Within PBE0@PBE, an isolated sheet of Ga<sub>4</sub>Te<sub>2</sub>SeS (remark: doubtful) is found to have an electron affinity of 3.17 eV.

Within GGA-PBE, trigonal manganese germanium nitride (MnGeN<sub>2</sub>) (P3m1) ((0001) in-plane biaxial strain of -1%) (remark: not the ground state; doubtful) is found to have a spin polarisation near the Fermi level of -46.99 %, a largest spin moment on one atom of 2.290 μB and an energy relative to the unstrained cell of 1.643 meV/atom. Experiment gives unstrained MnGeN2 (phase not stated) an ordered moment of 4.8 μB (for Mn, 4.2 K).

Within WC, wurtzite boron phosphide (at a pressure of 5 GPa) is found to have a volume of 11.5 Å³ per atom. Measurements on BP (F-43m) at ambient pressure find a volume of 11.68 Å³/atom (diffraction).

Within PET-OMat-S (machine-learned potential), monoclinic PbGe<sub>3</sub>Se<sub>4</sub> (Cm) is found to have a lowest optical phonon at the zone centre (negative if imaginary) of 51.06 cm⁻¹.

Within DFT-LDA, monoclinic Hf<sub>3</sub>Zr<sub>3</sub>C<sub>2</sub>N<sub>2</sub> (Pm) ((010) in-plane biaxial strain of +0.8%) is found to have a volume of 14.2 Å³ per atom.

Within PBE+D3(BJ), PbSn (F222) is found to have a calculated band gap of 0.00 eV.

trigonal AlB<sub>5</sub>N<sub>6</sub> (P3m1) was studied in GGA-PBE, where its lattice constant a equals 2.654 Å, its lattice constant c equals 13.21 Å, its density equals 3.403 g/cm³ and its mean distance to the nearest neighbour equals 1.582 Å.

monoclinic InAg<sub>7</sub>O<sub>4</sub> (P2/m) was studied in GGA-PBE (remark: doubtful: the gap is so narrow that the bands may be inverted), where its mean electron mass equals 0.78 electron masses.

hexagonal ScGa<sub>3</sub>C<sub>3</sub> (P6<sub>3</sub>/mmc) was studied in PET-OMat-S (machine-learned potential), where its shear modulus (Hill average) equals 111.4 GPa, its Young's modulus (Hill average) equals 265.4 GPa, its elastic constant C11 equals 347.8 GPa, its elastic constant C12 equals 92.53 GPa, its elastic constant C13 equals 55.13 GPa and its elastic constant C33 equals 227.0 GPa.

orthorhombic BaY<sub>2</sub>MnO<sub>5</sub> (Immm) (+1.6% [100] uniaxial strain) was studied in PET-OMat-S (machine-learned potential), where its volume equals 14.8 Å³ per atom.

Within GGA-PBE, monoclinic GaAlSe<sub>3</sub> (Cm) is found to have an energy of formation of -0.66 eV per atom.

Within PET-OMAD-S (machine-learned potential), hexagonal TaNbN<sub>2</sub> (P-6) is found to have a bulk modulus of 280 GPa.

Ta5Ge3 (I4/mcm) (-0.5% biaxial strain in the (001) plane) was studied in r²SCAN, where its lattice constant a equals 6.597 Å, its lattice constant c equals 12.08 Å, its density equals 14.18 g/cm³, its mean distance to the nearest neighbour equals 2.624 Å, its shortest distance from Ta to its first shell of neighbours equals 2.565 Å and its longest distance from Ta to its first shell of neighbours equals 3.143 Å. Measurements on unstrained Ta5Ge3 (α, tetragonal, I4/mcm) find a = 6.6, c = 12.01 Å.

Within GGA-PBE, cubic CaNi<sub>4</sub>Sb<sub>12</sub> (Im-3) is found to have a lattice constant a of 9.315 Å.

tetragonal Sr<sub>2</sub>TiNbO<sub>6</sub> (P4/mmm) ((001) in-plane biaxial strain of -1%) was studied in PET-OMat-S (machine-learned potential), where its volume equals 12.8 Å³ per atom.

rhombohedral VAlO<sub>3</sub> (R-3) ((0001) in-plane biaxial strain of -4.5%) was studied in optB86b-vdW, where its net moment equals 0.20 μB per atom.

Within GGA-PBE, orthorhombic KBiZr<sub>2</sub>O<sub>6</sub> (Pmm2) (at a pressure of 2.5 GPa) is found to have a longest distance from O to its first shell of neighbours of 2.373 Å and a change in volume of -2.029 %.

Within LDA (VWN), tetragonal NbRhCo<sub>2</sub> (P4/mmm) is found to have a density of states within about 0.2 eV of the Fermi level of 0.873 states/eV per atom and a mean Fermi velocity of 3.160 10⁵ m/s.

Within PBEsol+D3(BJ), orthorhombic Mg<sub>2</sub>Cd<sub>2</sub>S<sub>3</sub>Se (Cmmm) ((010) in-plane biaxial strain of +2%) (remark: without LO-TO splitting) is found to have a top optical phonon of 296 cm⁻¹.

Within PET-OMAD-S (machine-learned potential), SnMoS4 (P-6m2) (remark: doubtful: it includes the strain energy of another functional's geometry) is found to have an energy of formation of -0.47 eV per atom.

Within PET-OMat-S (machine-learned potential), tetragonal GeHf<sub>5</sub>N<sub>8</sub> (I-4) ((001) in-plane biaxial strain of -1%) is found to have an energy relative to the unstrained cell of 2.059 meV/atom and a mean in-plane stress, positive in tension of -2.268 GPa.

Within PBE+D3(BJ), monoclinic ZrPtS<sub>4</sub> (C2/m) ((100) in-plane biaxial strain of -1.5%) is found to have a calculated band gap of 0.37 eV.

HfTaC2 (P4/mmm) was studied in r²SCAN, where its energy of formation equals -0.97 eV per atom.

An isolated sheet of Pb<sub>2</sub>TeSe was studied in r²SCAN (remark: doubtful), where its ionization potential equals 4.56 eV.

Within HSE06@PBE, K2TaNbO6 (P4/mmm) (+1% biaxial strain in the (110) plane, other dimensions held) is found to have a calculated band gap of 3.44 eV. In the lab, unstrained KTa0.5Nb0.5O3 (alloy) shows a band gap of 3.6 eV.

rhombohedral scandium aluminate (ScAlO<sub>3</sub>) (R32) (at a pressure of 4 GPa) was studied in revPBE (remark: doubtful), where its hole mass (harmonic mean over directions) equals 1.237 m_e.

Within PET-MAD-S 1.6+D3(BJ) (machine-learned potential), cubic Ca<sub>3</sub>NCl<sub>3</sub> (Pm-3m) (at a pressure of 2 GPa) is found to have a volume of 21.1 Å³ per atom.

Ge2TaZr (Pmmm) was studied in PET-OMAD-S (machine-learned potential), where its volume equals 17.5 Å³ per atom.

orthorhombic BeCd<sub>2</sub>HgSe<sub>4</sub> (Pmm2) was studied in MACE-MPA-0+D3(BJ) (machine-learned potential) (remark: without LO-TO splitting), where its top optical phonon equals 474 cm⁻¹.

Within r²SCAN, trigonal HfSiC<sub>2</sub> (P3m1) (remark: without LO-TO splitting) is found to have a top optical phonon of 869 cm⁻¹.

Within PBE+D3(BJ), WNbSe2Te2 (P-6m2) is found to have a density of states within about 0.2 eV of the Fermi level of 0.799 states/eV per atom.

orthorhombic strontium titanium oxide (SrTiO<sub>3</sub>) (Amm2) ((010) in-plane biaxial strain of -2%) was studied in GGA-PBEsol (remark: doubtful), where its volume equals 11.5 Å³ per atom. When unstrained SrTiO3 (Pm-3m) is measured, the volume is 11.91 Å³/atom (diffraction).